First-principles data

LDA run on niobium(IV) sulfide(001) (P42/mnm, #136), 8.2 Å film finished: calculated bandgap energy = 0.00 eV; vs experimental value: bulk NbS2 (P63/mmc): band gap = 0 eV (a metal, no gap)
LDA run on boron nitride(110) (F-43m, #216), 19.1 Å film (remark: doubtful: it includes the strain energy of another functional's geometry) finished: surface energy σ = 3.44 J/m2
PET-OMAD-S (machine-learned potential) run on ordered PbSe0.5Te0.5(11-20) (R-3m, #166), 6.7 Å film finished: surface energy σ = 0.55 J/m2
rev-vdW-DF2 run on carbon (R-3m, #166), 2D sheet, 2 layers finished: mean distance to the closest neighbouring atom = 1.423 Å, thickness between the outermost atoms = 3.500 Å, mean interlayer distance = 3.500 Å
r2SCAN run on NiPdSi2 (P21), (100) surface, 9.0 Å film finished: average DOS within approximately ±0.2 eV of the Fermi level = 0.336 states/eV per atom
PET-OMAD-S+D3(BJ) (machine-learned potential) run on ordered Cd0.5Zn0.5S0.75Te0.25(11-20) (P3m1, #156), 4.0 Å film finished: surface energy σ = 0.44 J/m2
MS2 run on Ga5InP3Sb3 (Pm, #6) (remark: doubtful: it includes the strain energy of another functional's geometry) finished: formation energy from the elements = -0.20 eV atom⁻¹
PBEsol run on ordered In0.25Ga0.25Al0.5N(11-20) (P3m1, #156), 4.8 Å film finished: mean distance to the closest neighbouring atom = 1.879 Å, film thickness (nucleus to nucleus) = 3.662 Å, separation of the closest pair of atoms = 1.789 Å
PBEsol run on Ni6Pt (C2/m, #12) finished: net magnetization = 0.58 μ_B/atom
r2SCAN run on CuPt-type In0.5Ga0.5P finished: cell volume per atom = 23.0 Å³ per atom
r2SCAN run on baddeleyite (zirconium(IV) oxide), neutral Zr vacancy, 24-atom cell, Zr-rich finished: formation energy E_f = 17.27 eV
vdW-DF2 run on InGaPSb (Pmm2), Sn substituting for Sb, 1 in 8 (remark: doubtful) finished: total spin magnetic moment of the cell = 0.043 Bohr magnetons, max. atomic spin moment m_s = 0.009 Bohr magnetons